tetragonal Ge$_2$Nb$_3$ (P4/mbm, #127) / r2SCAN / average volume per atom: 17 Å^3/atom
tetragonal AuTi$_2$ (I4/mmm, #139) / r²SCAN-L / average volume per atom: 17 Å^3/atom
orthorhombic aluminium tetraoxycarbide (Cmc2$_1$, #36) / HSE06 / average volume per atom: 12 Å^3/atom [observed: volume = 12.46 Å³/atom (diffraction)]
monoclinic BaO$_3$Pd (C2/m, #12) / r2SCAN / average volume per atom: 15 Å^3/atom
monoclinic Br$_3$IO$_3$W$_2$ (Cm, #8) / r²SCAN+rVV10 / average volume per atom: 23 Å^3/atom
tetragonal Br$_3$Cs$_2$F$_2$I (I4mm, #107) / r2SCAN / average volume per atom: 35 Å^3/atom
monoclinic Cd$_2$Mg$_2$Se$_3$Te$_5$Zn$_4$ (Pm, #6) / r2SCAN / average volume per atom: 29 Å^3/atom
monoclinic BiS$_3$Sb$_2$ScTe$_3$ (Pm, #6) / HSE06+D3 / average volume per atom: 29 Å^3/atom
monoclinic BiK$_2$LaSe$_4$ (P2/m, #10) / LAK / average volume per atom: 32 Å^3/atom
tetragonal Mo$_2$N$_3$Ti$_2$ (I4/mmm, #139) / PBEsol / average volume per atom: 10 Å^3/atom
rhombohedral CoRh$_4$ (R-3m, #166) / r2SCAN (remark: doubtful) / average volume per atom: 13 Å^3/atom
tetragonal As$_4$CdSi$_2$Zn (I-4, #82) / PET-OMat-S (machine-learned potential) / average volume per atom: 24 Å^3/atom